* Mn₂CoIn [No. 216], substitutional Zn impurity at the Co site, 1 in 8: PBEsol (remark: doubtful) substitution energy 0.38 eV
* hexagonal CrSi₂: HSE06 calculated widest gap near the Fermi level 1.409 eV, calculated gap between filled and empty levels 1.409 eV; vs experiment: band gap = 0.4 eV (hexagonal C40, quoted from earlier experiments)
* Be4SbAsN6 [Cm]: WC mean electron effective mass 0.40 m_e
* TiPtCuAl [No. 216]: r2SCAN lattice constant a 6.113 Å
* RuZn₂Si, (101̄0)-cut slab, about 10 Å thick (on the ordered crystal's own axes), with Rh for the outermost Ru: LDA (remark: doubtful) density of states within about 0.2 eV of the Fermi level 0.322 states/eV per atom
* Ti₂Te(110) slab [No. 139], 12.3 Å film: HSE06 calculated band gap 0.00 eV
* SrRhAs [No. 194], neutral vacancy on the As sublattice, 24-atom cell: r2SCAN mean outward shift of the defect site's first shell of neighbours 0.144 Å, largest shift of a host atom 0.144 Å
* In4Ga2Sb5P [C2]: rMS-RPBEl (remark: doubtful: it includes the strain energy of another functional's geometry) formation energy 0.05 eV/atom
* Cu₃Ga₈Ge₄ [No. 5]: r2SCAN+rVV10 density of states within about 0.4 eV of the Fermi level 0.270 states/eV per atom, energy of mixing from CuGe4 and CuGa4 in the P3121 structure -44.87 meV/atom
* TiVCrMn(110) slab [No. 99], 10.2 Å film: HSE06 calculated band gap 0.00 eV
* Ta2MoN3 [P-62m]: SCAN+rVV10 density of states within about 0.4 eV of the Fermi level 0.525 states/eV per atom
* Pt₂AuTe₃ [No. 164], substitutional Se impurity at the Te site, 1 in 18: HSE06 density of states within about 0.4 eV of the Fermi level 0.287 states/eV per atom
* RbC [No. 62], neutral interstitial H, 32-atom cell: HSE06 largest shift of a host atom 0.144 Å
* Al4PAs2Sb [I-42m]: PBEsol volume 23.6 Å³/atom
* Cu₄Al₄Te₃SeS₄ [No. 1]: HSE06 calculated band gap 2.19 eV
* Hf₂Zn₃ [No. 63]: HSE06 calculated band gap 0.00 eV